First-principles data

r²SCAN predicts that the (010) surface of AgMnBr3 [C2/m] (12.2 Å film) (remark: doubtful: the result may have an error that comes from the set-up or the analysis) has a maximum spin magnetic moment on a single atom of 4.607 μB.
HSE06 gives BaCrS2 [P4/nmm] a maximum spin magnetic moment on a single atom of 3.503 μB.
r²SCAN gives a neutral Sr-site vacancy (23-fold site) in Sr3VSi2O8 [P-3m1] (42-atom supercell) (remark: doubtful: the cell's symmetry or starting geometry may have kept it from a lower structure) a maximum spin magnetic moment on a single atom of 1.892 μB.
PBEsol gives a neutral Ga-site vacancy (site 4 of 6) in Ga6Al2NP7 [Pm] (32-atom supercell) a maximum spin magnetic moment on a single atom of 0.234 μB.
r2SCAN+D3(BJ) predicts that a (11-20)-oriented surface of La2ZnVO6 [R-3] (8.4 Å thin film) (remark: doubtful: the result may have an error that comes from the set-up or the analysis) has a maximum spin magnetic moment on a single atom of 0.813 μB.
BEEF-vdW gives A-site-ordered spinel CuGaCr4S8 (remark: not the ground state) a maximum spin magnetic moment on a single atom of 2.920 μB. Experiment gives CuGaCr4S8 (F-43m) an ordered moment of 2.47 μB (for Cr, 2 K, powder neutron diffraction).
HISS predicts that a (11-20)-oriented surface of RbMgCrBr6 [P312] (6.6 Å thin film) has a maximum spin magnetic moment on a single atom of 2.970 μB.
r²SCAN gives a (100)-oriented surface of Li2EuGeS4 [I-42m] (9.7 Å thin film) a maximum spin magnetic moment on a single atom of 6.909 μB.
optB88-vdW predicts that an atomically thin sheet of MnTa2F12 has a maximum spin magnetic moment on a single atom of 4.601 μB.
LDA gives ilmenite-type NiTiO3 (remark: not the ground state) a maximum spin magnetic moment on a single atom of 1.485 μB. Experimentally, it has an ordered moment of 2.25 μB (ilmenite, for Ni).
HSE06 predicts that the (11-20) surface of SrFeO6I [P312] (5.2 Å film) (remark: not the ground state; doubtful: two programs disagree under PBEsol) has a maximum spin magnetic moment on a single atom of 2.318 μB.
r2SCAN+D3(BJ) predicts that a Cl-for-O substitution in SrHOBr [P63mc] (1 of 8 replaced) (remark: doubtful: differences from other cells or methods may come from unequal k-meshes, smearings or other settings) has a maximum spin magnetic moment on a single atom of 0.717 μB.
HISS predicts that an As-for-O substitution (site 2 of 3) in CaTi2O4-type Fe3O4 (1 of 24 replaced) has a maximum spin magnetic moment on a single atom of 4.179 μB.
HSE06 gives a (001)-oriented surface of GdScO3 [P21/m] (12.0 Å thin film) a maximum spin magnetic moment on a single atom of 6.936 μB.
r²SCAN predicts that a (001)-oriented surface of TlMnCl3 [Pnma] (7.2 Å thin film) has a maximum spin magnetic moment on a single atom of 4.524 μB.
r2SCAN+rVV10 predicts that a sheet of CoSb2F12 [P-1] (1 layer) has a maximum spin magnetic moment on a single atom of 2.710 μB.
r2SCAN+rVV10 gives a (11-20)-oriented surface of PdNiF6 [R-3] (7.4 Å thin film) a maximum spin magnetic moment on a single atom of 1.699 μB.
HISS gives a (001)-oriented surface of Al2V2O7 [C2/c] (4.8 Å thin film) a maximum spin magnetic moment on a single atom of 0.819 μB.
PBEsol predicts that a (100)-oriented surface of La2FeAlO6 [I4/m] (10.8 Å thin film) (remark: not the ground state; doubtful: the result may have an error that comes from the set-up or the analysis) has a maximum spin magnetic moment on a single atom of 3.847 μB.
HISS predicts that a (11-20)-oriented surface of SrCoSeO6 [P312] (4.9 Å thin film) has a maximum spin magnetic moment on a single atom of 1.862 μB.
r²SCAN predicts that Mg2ZnCoF8 [P-1] has a maximum spin magnetic moment on a single atom of 2.767 μB and a ΔH_mix relative to Mg3CoF8 (C2/m) and Zn3CoF8 (C2/m) of 0.339 meV/atom.
r²SCAN gives the (100) surface of Fr2MoOCl5 [I4mm] (10.9 Å film) a maximum spin magnetic moment on a single atom of 0.481 μB.
HSE06 predicts that a (001)-oriented surface of Co2Pt3Ni4 [C2/m] (11.1 Å thin film) (remark: doubtful: the run may have ended in a false, metastable or unconverged electronic or spin state) has a maximum spin magnetic moment on a single atom of 2.408 μB.
vdW-DF-cx+U+SOC predicts that CdI2-type CoBr2 has a maximum spin magnetic moment on a single atom of 2.638 μB and a max. abs. orbital moment on a single atom of 0.153 μB. Experimentally, it has an ordered moment of 2.8 μB (for Co, by neutron diffraction).
r2SCAN+rVV10 predicts that YFe2O4 [P2/m] has a maximum spin magnetic moment on a single atom of 3.673 μB.
HSE06 predicts that Ba2LaRuS2O4 [I4/mmm] (remark: not the ground state) has a maximum spin magnetic moment on a single atom of 1.774 μB.
r²SCAN predicts that a (001)-oriented surface of LaFeF6 [Fm-3m] (8.5 Å thin film) has a maximum spin magnetic moment on a single atom of 4.035 μB.
HSE12 predicts that a (100)-oriented surface of KFeAgF6 [C2] (11.8 Å thin film) has a maximum spin magnetic moment on a single atom of 4.374 μB.
LDA+U gives a (110)-oriented surface of K2NiO2 [I4/mmm] (8.3 Å thin film) a maximum spin magnetic moment on a single atom of 1.372 μB.
rVV10 predicts that an atomically thin sheet of CrSCl [Pmmn] (1-layer) has a maximum spin magnetic moment on a single atom of 2.812 μB.
vdW-DF-C09 predicts that ZnVO3 [P-1] has a maximum spin magnetic moment on a single atom of 0.947 μB.
HSE06 predicts that a Cl-for-O substitution (next to 1 Ta) in Ta2VO6 [C2/m] (1 of 24 replaced) has a maximum spin magnetic moment on a single atom of 2.436 μB.